Calculated properties

Formula & Space group & Theory & Mean atomic volume [Å3/atom] & experimental value \\
\hline
monoclinic Li3YNp2Se6 & C2/m, No. 12 & r²SCAN & 24.2 & - \\
rhombohedral SrLa2Pt9 & R-3m, No. 166 & r²SCAN & 19.4 & - \\
tetragonal Yb2Zr2O5Se2 & I4/mmm, No. 139 & r²SCAN & 17.2 & - \\
hexagonal Hf4AuC2S & P-6m2, No. 187 & r²SCAN & 15.6 & - \\
triclinic C4H4O5N & P-1, No. 2 & r²SCAN+rVV10 & 9.1 & volume 9.84 Å³/atom (293 K, diffraction) \\
monoclinic Y6CO5 & C2/m, No. 12 & r²SCAN & 14.2 & - \\
tetragonal Hf2NiZn & P4/mmm, No. 123 & r²SCAN & 16.8 & - \\
monoclinic NaFe2O3 & P21/m, No. 11 & r²SCAN+U & 10.6 & NaFe2O3 (P-3m1): volume 10.42 Å³/atom (diffraction) \\
monoclinic La4SbSeS2 & P2/m, No. 10 & r²SCAN+rVV10 & 28.3 & - \\
trigonal TlNdMgCl6 & P-31c, No. 163 & r²SCAN+rVV10 & 30.1 & - \\
Y2NiRh3 & R-3m & r²SCAN & 16.9 & - \\
orthorhombic NbW5 & Cmmm, No. 65 & r²SCAN & 16.2 & - \\
monoclinic Tl2CrS3 & C2/c, No. 15 & r²SCAN+rVV10 & 24.6 & - \\
orthorhombic KNaGeO3 & Pna21, No. 33 & r²SCAN & 14.6 & - \\
trigonal CsCaDyBr6 & P-31c, No. 163 & r²SCAN+rVV10 & 40.2 & - \\
rhombohedral Ti3Ru4Si & R-3m, No. 166 & r²SCAN & 13.9 & - \\